Simulation summary

## Al4Sb3N in P-43m, on the lattice of Ga4Sb3N
DFT-r2SCAN results
density of states N(E) averaged over approximately EF ± 0.2 eV: 0.282 states/eV per atom

## GeSi4C4Sn in P3m1
MACE-MPA-0 (machine-learned potential) results
remark: doubtful: it relaxed to a cell whose proportions differ from the given one's by over 8%
second-order elastic constant C44: 42.84 GPa
Poisson's ratio (Voigt–Reuss–Hill average): 0.318
Vickers hardness (empirical model): 8.078 GPa
longitudinal sound velocity vl (polycrystalline): 6.788 km s⁻¹
S-wave velocity of the polycrystalline material: 3.505 km s⁻¹
Debye temperature from elastic constants: 491.7 K

## KScTi2O6 in I-42m
DFT-PBEsol results
minimum optical phonon frequency ω_min at the Γ point (imaginary modes negative): -219.7 1/cm
mean high-frequency relative permittivity: 6.783
orientationally averaged refractive index in the long-wavelength limit: 2.604
optical anisotropy Δn (ne − no): 0.099

## InCu7O4 in C2/m
DFT-PBEsol results
Debye temperature from elastic constants: 151.1 K

## Na3BrI2 in P-3m1
DFT-PBE results
mean atomic volume: 32 A^3/atom

## SnSiO4 in I-4
PET-MAD-S 1.6 (machine-learned potential) results
remark: without LO-TO splitting
highest-frequency Γ mode without LO–TO splitting: 983 1/cm

## ZrSnSe4 in Cmmm
DFT (LDA) results
E_f: -0.7 eV/atom

## MoSSe in P63mc, +1.5% biaxial strain in the (0001) plane
TASK results
calculated bandgap: 0.9 eV
measured: MoSSe (P3m1): optical gap = 1.68 eV (film, 1 layer, photoluminescence)